Calculations on tetragonal MgGeO2 (space group P4mm, No. 99) with rev-vdW-DF2 (remark: doubtful) yield a reciprocal of the direction-averaged inverse hole effective mass of 1.754 mₑ.
With revPBE+SOC, we obtain for Li3Zn (space group Fm-3m) an average DOS within approximately ±0.2 eV of the Fermi level of 0.451 states/eV per atom and a Fermi velocity averaged over the Fermi surface of 7.497 10⁵ m/s.
With DFT (LDA), we obtain for CuAu-I Ga0.5Al0.5As a volume per atom of 22.2 Å³ per atom.
With PET-OMat-S+D3(BJ) (machine-learned potential), we obtain for rutile germania a volume per atom of 9.6 Å³ per atom. When it is measured, the volume is 9.21 Å³/atom (diffraction).
Calculations on trigonal ordered CdS0.5Se0.5 (space group P3m1, No. 156) (-4.5% biaxial strain in the (0001) plane) with DFT (LDA) yield an energy relative to the unstrained structure of 32.04 meV/atom and a mean in-plane stress (negative in compression) of -4.490 GPa.
With PET-OMAD-S (machine-learned potential), we obtain for monoclinic YScGaN3 (space group Cm, No. 8) (-1% biaxial strain in the (001) plane) an energy relative to the unstrained structure of 2.739 meV/atom and a mean in-plane stress (negative in compression) of -3.810 GPa.
With PBE+D3(BJ), we obtain for trigonal ordered In0.5Al0.5P (space group P3m1, No. 156) (+1% biaxial strain in the (0001) plane, other dimensions held) a calculated direct band gap of 1.205 eV. Experimentally, In0.5Al0.5P (alloy, F-43m) has a smallest direct gap of 2.69 eV (film, 5 K).
With GFN1-xTB (tight binding), we obtain for monoclinic ZrS2 (zirconium(IV) sulfide) (space group P21/c, No. 14) (+1.6% biaxial strain in the (010) plane) (remark: doubtful) an electron effective mass m* of 3.86 mₑ.
Calculations on trigonal ZnSiN2 (zinc silicon nitride) (space group P3m1, No. 156) (+1% uniaxial strain along [0001], other dimensions held) with GW (G0W0 from LDA) yield a calculated energy band gap of 1.95 eV.
With HSE06@PBE, we obtain for trigonal ordered CaBr0.5I1.5 (space group P3m1, No. 156) a calculated direct band gap of 5.264 eV.
With PET-MAD-S 1.6 (machine-learned potential), we obtain for orthorhombic ordered Cd0.5Zn0.5Se (space group Pmc21, No. 26) a volume per atom of 25.6 Å³ per atom.
With DFT-PBE, we obtain for SrCaHfIrO6 (space group I-4) (+2.25% uniaxial strain along [100]) an average DOS within approximately ±0.2 eV of the Fermi level of 0.430 states/eV per atom, a spin polarisation near the Fermi level of -56.83 % and a maximum spin magnetic moment on a single atom of 0.540 μB.